At the GGA-PBEsol level, DyTlSe2 [R-3m] shows a ΔEf of -1.33 eV/atom.
According to r²SCAN, cubic Cs2RbIrO6 [Fm-3m] has a polycrystalline shear modulus in the Voigt-Reuss-Hill approximation of 16.68 GPa, a Hill-averaged Young's modulus of 43.77 GPa, a single-crystal elastic constant C11 of 84.01 GPa, a single-crystal elastic constant C12 of 16.18 GPa and a single-crystal elastic constant C44 of 9.93 GPa.
At the HSE level, rhombohedral Mg3Cd4Se7 [R3m] shows a calculated smallest direct gap of 1.884 eV and a directional harmonic mean hole mass ⟨1/mh*⟩⁻¹ of 0.425 m_e.
At the PET-OMAD-S (machine-learned potential) level, monoclinic CdGePAs [Pc] shows a bulk elastic modulus of 65 GPa.
According to PET-OMat-S (machine-learned potential), trigonal Cr2TaWN4 [P3m1] has a bulk elastic modulus of 230 GPa.
According to rVV10, tetragonal elemental bismuth [I4/mmm] (remark: doubtful) has an average volume per atom of 32.3 A^3/atom. When Bi (R-3m) is measured, the volume is 35.38 Å³/atom (diffraction).
According to GGA-PBEsol, tetragonal FeTi2Ga2 [P4/mbm] ((001) in-plane biaxial strain of +1.5%) has an average DOS within approximately ±0.2 eV of the Fermi level of 0.646 states/eV per atom, a spin polarisation of the electronic states near the Fermi level of 2.72 %, a maximum atom-resolved spin moment of 1.684 μB and an average in-plane stress (tensile positive) of 3.114 GPa.
At the GGA-PBEsol level, monoclinic Zn4Sn3SiP8 [C2] ((001) in-plane biaxial strain of +1.2%) (remark: doubtful) shows a conduction-band effective mass of 0.25 m_e.
According to EAM (force field), monoclinic Fe3Cu5 [P2/m] (at 4 GPa) has an average volume per atom of 11.6 A^3/atom.
At the PBEsol+DMFT level, tetragonal Ta2W2Co [I4/mmm] (remark: not the ground state) shows a maximum dynamically screened moment of a d shell in the paramagnetic state of 0.755 μB, a largest unscreened (instantaneous) d-shell local moment of 1.589 μB and a quasiparticle mass renormalisation of 1.657.
According to HSE, tetragonal TiFe2Sn [P4/mmm] (lattice fixed to that of TiFe2Al) has a calculated smallest direct gap of 0.499 eV and a maximum atom-resolved spin moment of 0.000 μB.
According to r²SCAN, CaNi3Si2 [P6/mmm] (-2% biaxial strain in the (10-10) plane) has an average volume per atom of 13.5 A^3/atom.
At the DFT-LDA level, tetragonal Mn2Fe5Pt [P4mm] (remark: doubtful: it includes the strain energy of another functional's geometry) shows a ΔEf of 0.08 eV/atom.
According to vdW-DF-cx, trigonal CrMoP2 [P-3m1] has an average DOS within approximately ±0.4 eV of the Fermi level of 0.561 states/eV per atom.
According to HSE06+D3(BJ), hexagonal NbW3S4Se4 [P-6m2] ((0001) in-plane biaxial strain of -3%) has an average DOS within approximately ±0.4 eV of the Fermi level of 0.202 states/eV per atom.
According to HSE, Mg3Cd2ZnSe6 [P3m1] (on the lattice of Mg3Cd2ZnS6) has a calculated bandgap of 2.46 eV.
At the r²SCAN level, orthorhombic Ag2Zn5Al [Pbam] ((010) in-plane biaxial strain of +3%) (remark: doubtful) shows an E_strain of 9.916 meV/atom.
According to GW (G0W0@r2SCAN), hexagonal GaBN2 [P-6m2] (at 1 GPa) has a calculated smallest direct gap of 3.399 eV.
According to CHGNet 0.3.0 (machine-learned potential), L10 NiFe [P4/mmm] (+0.75% uniaxial strain along [110]) (remark: without LO-TO splitting) has a top zone-centre optical mode of 156 cm-1.
At the TASK level, cubic zinc dioxide [Pa-3] shows a calculated bandgap of 3.40 eV. Experiment gives ZnO2 (Pa-3) a band gap of 4.5 eV (nanostructure, optical measurement).
According to rSCAN, monoclinic TiSi2O6 [C2] (under +1.8% shear between [001] and [010]) has a directional harmonic mean hole mass ⟨1/mh*⟩⁻¹ of 2.651 m_e.
According to HSE, rhombohedral Y2IrPd3 [R-3m] has an average DOS within approximately ±0.2 eV of the Fermi level of 0.594 states/eV per atom.
At the HSE level, tetragonal OsAl2B2 [P4/mbm] shows a calculated bandgap of 0.00 eV.
At the r²SCAN level, tetragonal Ti3AuIn2 [P4/mmm] shows a ΔEf of -0.31 eV/atom.